Simulation summary

[r2SCAN meta-GGA] Bi₂O₃ (bismuth oxide) (space group #159), (0001) plane strained biaxially by -1.2%: volume = 15.6 Å³ per atom [lab value: unstrained Bi2O3 (P-421c): volume = 16.88 Å³/atom (diffraction)]
[MACE-MPA-0 (machine-learned potential)] Rh-Ni-Cu compound RhNi₃Cu₄ (space group #139): energy of formation = 0.06 eV per atom
[GLLB-SC] ZnSnAsP (space group #24): computed band gap = 0.87 eV
[PET-MAD-S 1.6 (machine-learned potential)] SnGeCSi₅ (space group #16), uniaxial [001] strain of +1.5%: volume = 19.0 Å³ per atom
[rVV10] C₁₄H₈S₆ (space group #14), under 4 GPa: hole mass (harmonic mean over directions) = 1.745 m_e
[HSE06 hybrid DFT] Ni₂MnTaO₆ (nickel manganese tantalum oxide) (space group #146): largest spin moment on one atom = 3.891 μB
[OFR2] Zr-Pd compound ZrPd₈ (space group #139) (remark: doubtful: it includes the strain energy of another functional's geometry): energy of formation = -0.42 eV per atom
[rSCAN] ordered MnSe₀.₅Te₀.₅ (space group #59), in the unit cell of Cd₂SeTe: computed band gap = 0.00 eV [lab value: MnSe0.5Te0.5 (alloy, P63mc): band gap = 2.7 eV (film, UV-visible optical transmission)]
[DFT (PBEsol)] PbMoO₄ (lead molybdate) (space group #141): computed band gap = 2.78 eV
[rSCAN] Mg2C3 (space group Pnnm), +2% biaxial strain in the (001) plane: computed smallest direct gap = 2.706 eV
[DFT-LDA] TaCoSe5 (space group Cmcm), on the lattice of TaCoTe5 (remark: doubtful: the cells may be in different spin or electronic states, so their differences needn't come from the stated change): density of states within about 0.4 eV of the Fermi level = 0.680 states/eV per atom
[r2SCAN+D3(BJ)] TiMo₃Se₆Te₂ (space group #44), (010) plane strained biaxially by +1.5%: longest distance from Ti to its first shell of neighbours = 2.603 Å, strain normal to the (010) plane = -1.120 %
[rev-vdW-DF2] NbW₃Se₆Te₂ (space group #187), uniaxial [11̄00] strain of +1.6%: computed band gap = 0.00 eV
[rVV10] SnMoS₂Se₂ (space group #6), under 2 GPa: density of states within about 0.2 eV of the Fermi level = 0.348 states/eV per atom
[SevenNet-l3i5 (machine-learned potential)] Ga₃BP₂Sb₂ (space group #8): shear modulus (Hill average) = 28.12 GPa, Young's modulus (Hill average) = 73.68 GPa, elastic constant C11 = 106.8 GPa, elastic constant C12 = 44.95 GPa, elastic constant C13 = 39.71 GPa, elastic constant C33 = 119.4 GPa
[DFT-LDA] Co-Pt compound CoPt₇ (space group #225), (001) plane strained biaxially by -1% (remark: doubtful): net moment = 0.44 μB per atom